Formula, Symmetry, System, Functional, Remark, Result, measured
cubic InN, "F-43m, No. 216", (001)-plane biaxial strain: -1%, GFN1-xTB (tight binding), -, volume per atom 17.3 Å^3/atom, unstrained InN (P63mc): volume = 15.39 Å³/atom (diffraction)
tetragonal VWN2, "P4/mmm, No. 123", -, PBEsol, doubtful, computed bandgap 0.00 eV, -
NaCl-type BaS, -, -, GW (G₀W₀@PBE), -, computed minimum direct band gap 3.740 eV, "smallest direct gap = 3.94 eV (NaCl type, single crystal, 2 K, direct gap at X point)"
Ti4Si3Ge, P2/m, -, PBE, -, shortest Si–neighbor distance in the first coordination shell 2.597 Å; maximum distance from Si to its first-shell neighbors 3.046 Å, -
orthorhombic Pb2PTaO6, "Amm2, No. 38", -, PBEsol, doubtful, directionally averaged hole effective mass (harmonic mean) 0.751 m0, -
C14 Cr2Ta, -, under 20 GPa pressure, PBEsol, -, ΔV/V0 -6.474 %, -
orthorhombic Sn2CuAu, "Pnnm, No. 58", -1% [001] uniaxial strain, LDA, -, volume per atom 19.9 Å^3/atom, -
trigonal Ti7SiC8, "P3m1, No. 156", -, rev-vdW-DF2, -, formation energy per atom 0.28 eV atom⁻¹, -
trigonal SnGe2Te3, "P-3m1, No. 164", (0001)-plane biaxial strain: -2%, PBEsol, -, energy difference ΔE with respect to the unstrained lattice 5.720 meV/atom; mean in-plane stress (negative in compression) -1.594 GPa, -
tetragonal SnCs2GeI6, "P4/m, No. 83", "-3% [001] uniaxial strain, lateral dimensions fixed", LAK, doubtful: it includes the strain energy of another functional's geometry, energy difference ΔE with respect to the unstrained lattice 9.549 meV/atom, -
trigonal AlGaIn6N8, "P3m1, No. 156", -, LDA, -, unit-cell parameter a 6.809 Å; c 5.526 Å; D_calc 6.718 g/cm3; nearest-neighbor distance averaged over all atoms 1.991 Å; shortest Al–neighbor distance in the first coordination shell 1.876 Å; maximum distance from Al to its first-shell neighbors 1.908 Å, -
cubic GeTiO4, "F-43m, No. 216", (001)-plane biaxial strain: -3%, rigid-ion Morse (force field), -, volume per atom 21.6 Å^3/atom, -
rhombohedral NbLi7O6, "R3, No. 146", -, PBEsol, -, volume per atom 9.2 Å^3/atom, -
tetragonal TaRuSr2O6, "P4/mmm, No. 123", -, LAK, -, D(E) averaged from about 0.2 eV below to about 0.2 eV above EF 0.195 states/eV per atom; spin polarisation of the electronic states near the Fermi level -87.26 %; maximum spin magnetic moment on a single atom 0.783 Bohr magnetons, -
wurtzite GaSb, -, -, PBEsol, -, volume per atom 28.6 Å^3/atom, -
HfZrN2, P-6m2, "+2.4% biaxial strain in the (0001) plane, other dimensions held", LDA, -, D(E) averaged from about 0.2 eV below to about 0.2 eV above EF 0.263 states/eV per atom; energy difference ΔE with respect to the unstrained lattice 27.80 meV/atom; mean in-plane stress (negative in compression) 15.53 GPa, -
Mg6AuSb, Amm2, -, PET-OMat-S (machine-learned potential), without LO-TO splitting, highest Γ-point phonon frequency 278 cm⁻¹, -
CaAgNiP2, I-4m2, -, MACE-MPA-0 (machine-learned potential), -, formation energy per atom -0.53 eV atom⁻¹, -
monoclinic In8TeSeS6, "Cm, No. 8", (010)-plane biaxial strain: -1.5%, r2SCAN, -, directionally averaged hole effective mass (harmonic mean) 0.805 m0, -
NbN, Fm-3m, at 3 GPa, PBEsol, -, volume per atom 10.4 Å^3/atom, NbN (Fm-3m) at ambient pressure: volume = 10.50 Å³/atom (diffraction)
Zr3Al3C5, P63/mmc, +1% uniaxial strain along [0001], PBEsol, -, unit-cell parameter a 3.328 Å; c 27.73 Å; D_calc 5.177 g/cm3; nearest-neighbor distance averaged over all atoms 2.141 Å; shortest Zr–neighbor distance in the first coordination shell 2.296 Å; maximum distance from Zr to its first-shell neighbors 2.473 Å, "unstrained Zr3Al3C5 (P63/mmc): a = 3.347, c = 27.642 Å (powder, X-ray diffraction), density = 5.02 g/cm³ (ceramic)"
tetragonal V2HfN3, "I4/mmm, No. 139", -, WC, doubtful: it includes the strain energy of another functional's geometry, formation energy per atom -1.31 eV atom⁻¹, -
MnPtNi6, P4/mmm, -, PBEsol, -, D(E) averaged from about 0.2 eV below to about 0.2 eV above EF 1.506 states/eV per atom; spin polarisation of the electronic states near the Fermi level -45.36 %; maximum spin magnetic moment on a single atom 3.228 Bohr magnetons, -
rhombohedral FeIrLi2O4, "R-3m, No. 166", -, MACE-MPA-0 (machine-learned potential), -, elastic modulus C11 143.5 GPa; elastic modulus C12 83.11 GPa; elastic modulus C13 57.88 GPa; elastic modulus C33 148.2 GPa; elastic modulus C44 -8.09 GPa, -
hexagonal VInP2Cl2, "P-6m2, No. 187", -, revPBE, -, D(E) averaged from about 0.2 eV below to about 0.2 eV above EF 0.748 states/eV per atom, -
Cd5SeTe4, I4/mmm, -, LDA, -, D(E) averaged from about 0.2 eV below to about 0.2 eV above EF 0.440 states/eV per atom, -
Cd2SeTe, P3m1, -, Stillinger-Weber (force field), -, volume per atom 30.7 Å^3/atom, -
Cd3Zn2S5, R3m, +1% uniaxial strain along [11-20], Stillinger-Weber (force field), -, volume per atom 22.7 Å^3/atom, -
1T-HfSe2, P-3m1, -1.6% uniaxial strain along [11-20], LDA, -, volume per atom 23.0 Å^3/atom, -
rhombohedral Sc2O3, "R-3c, No. 167", constrained to the In2O3 lattice, PBE, -, computed bandgap 3.87 eV, unstrained Sc2O3 (Ia-3): band gap = 6.0 eV (approximate)
SnPbO3, Amm2, -3.6% biaxial strain in the (001) plane, AM05, -, computed minimum direct band gap 1.782 eV, "unstrained SnPbO3 (Fd-3m): band gap = 2.8 eV (powder, UV-vis diffuse reflectance)"
cubic SnAg2Mn, "Fm-3m, No. 225", -, PBEsol, -, D(E) averaged from about 0.2 eV below to about 0.2 eV above EF 0.336 states/eV per atom; mean Fermi speed 7.108 10⁵ m/s; spin polarisation of the electronic states near the Fermi level -34.85 %; elastic modulus C11 91.79 GPa; elastic modulus C12 100.2 GPa; elastic modulus C44 49.10 GPa, -